Simulation summary

With DFT (PBEsol), we obtain for Ag3BiKRb2Sb (space group R3m) a theoretical lowest direct band-gap energy E_dir of 1.314 eV. With HISS, we obtain for C8H5ClN4 (space group P-1) (at 4.5 GPa) an electron band mass of 1.06 m0. Calculations on Sb4As2TeS3 (space group Cm) (-1.6% uniaxial strain along [010]) with HSE06+D3 yield an a-axis lattice constant of 11.06 Å, a b of 3.933 Å, a lattice parameter c of 12.80 Å, a mass density of 5.573 g/cc, an average nearest-neighbor distance ⟨d_NN⟩ of 2.501 Å and a d_min(Sb–first shell) of 2.419 Å. Calculations on C16H10ZnN4O2 (space group P-1) (at 3 GPa) with HSE06+D3(BJ) (remark: doubtful) yield an electron band mass of 5.46 m0. Calculations on Co6IrNb (space group P4/mmm) with DFT (PBEsol) (remark: doubtful) yield a MAE (positive for easy axis) of 0.044 meV/atom and a MCA energy density (+ easy axis, − easy plane) of 0.616 MJ/m³. Calculations on PdSe3SnTe (space group P21) (+2% uniaxial strain along [010]) with DFT (PBEsol) yield a V/N of 25 Å3/atom. Calculations on NbSSe5Ti2 (space group P3m1) (+3% biaxial strain in the (0001) plane, other dimensions held) with vdW-DF yield a theoretical VBM–CBM gap of 0.0 eV. With HSE06 hybrid DFT, we obtain for BaCa2Zn11 (space group Immm) a theoretical VBM–CBM gap of 0.0 eV. With SevenNet-0 (machine-learned potential), we obtain for CdCu7S5Se3 (space group P3m1) a lowest q = 0 optical phonon frequency ν_opt (minus sign if imaginary) of 18.79 1/cm. With OFR2, we obtain for Bi3In3Pd (space group I4mm) (remark: doubtful: it includes the strain energy of another functional's geometry) an enthalpy of formation of 0.0 eV per atom. Calculations on CsIO6Pd (space group P312) with DFT (PBEsol) yield a total (electronic + ionic) dielectric constant of 8. Calculations on Mn8V (space group I4/mmm) with DFT (PBEsol) yield a V/N of 11 Å3/atom. Calculations on KRuBi2O6 (space group R3) with r2SCAN meta-GGA yield a density of states within about 0.2 eV of the Fermi energy of 0.188 states/eV per atom, a spin polarization P close to the Fermi level of -62.18 % and a maximum spin magnetic moment on a single atom of 1.920 Bohr magnetons. With GW (G0W0 from HSE06), we obtain for MgPb2SSe2 (space group I4mm) a theoretical VBM–CBM gap of 1.9 eV. With HSEsol, we obtain for RuPtCu2Al2 (space group Fmm2) (on the lattice of RuCoCu2Al2) a theoretical VBM–CBM gap of 0.0 eV. With WC, we obtain for MnF3 (space group Pm-3m) (spins ferromagnetic) a total magnetic moment per atom of 1.0 μB per atom. Calculations on C18H8N4O2 (space group C2/m) (at 2 GPa) with r2SCAN meta-GGA yield a theoretical VBM–CBM gap of 1.6 eV. Calculations on CrLaN2 (space group P3121) with DFT (PBEsol) yield a density of states within about 0.4 eV of the Fermi energy of 0.625 states/eV per atom. Calculations on CdCu2S3SeSn (space group Cc) with HSE06 hybrid DFT yield a density of states within about 0.4 eV of the Fermi energy of 0.151 states/eV per atom. With r2SCAN meta-GGA, we obtain for BaZn2As2 (space group P-3m1) (+2% biaxial strain in the (0001) plane) an ε_zz (z normal to the (0001) plane) of -1.114 %. With DFT-LDA, we obtain for PdSe4Sn (space group P21/c) a density of states within about 0.4 eV of the Fermi energy of 0.462 states/eV per atom and a relative total energy (C2/m phase taken as zero) of 116.4 meV/atom. Calculations on AgSbTe (space group Pnma) with r2SCAN meta-GGA yield a bulk modulus B_0 of 39 GPa. Calculations on B2Cr2Ni (space group Immm) with DFT (PBEsol) yield a bulk modulus B_0 of 305 GPa. Calculations on V3Co2 (space group C2/c) with r2SCAN meta-GGA yield a density of states within about 0.4 eV of the Fermi energy of 1.206 states/eV per atom. With HSE06 hybrid DFT, we obtain for O3SZn4 (space group I-42m) (-1.6% uniaxial strain along [110]) an average transverse strain of 0.598 %. Calculations on Mg3Pt12W (space group P4/mmm) with DFT (PBEsol) yield a V/N of 15 Å3/atom. Calculations on ordered Sn0.25Ge0.75O2 (space group C2/m) (-2% uniaxial strain along [100]) with rigid-ion Morse (force field) yield an E_strained − E_unstrained of 3.638 meV/atom and a uniaxial stress (tension positive) of -5.795 GPa. With r2SCAN meta-GGA, we obtain for Ag2As2BaCa (space group P-3m1) (-0.75% uniaxial strain along [11-20]) a V/N of 25 Å3/atom. With HSE06 hybrid DFT, we obtain for PbSSeZn (space group P63mc) a theoretical lowest direct band-gap energy E_dir of 2.335 eV. Calculations on ordered Ba0.5Sr0.5Cd (space group R3m) with MACE-MPA-0 (machine-learned potential) yield a bulk modulus B_0 of 15 GPa. In the lab, Co3Pt (Pm-3m) shows a = 3.664 Å. Calculations on Co3Pt (space group Pm-3m) with DFT (PBEsol) yield a mass density of 13.18 g/cc, an average nearest-neighbor distance ⟨d_NN⟩ of 2.549 Å, an a-axis lattice constant of 3.605 Å and an average distance from the Co site to its 12 nearest neighbors of 2.549 Å. Calculations on Ta3Zr2CN4 (space group P3m1) with PET-OMat-S (machine-learned potential) (remark: without LO-TO splitting) yield a highest-frequency Γ mode without LO–TO splitting of 599 1/cm.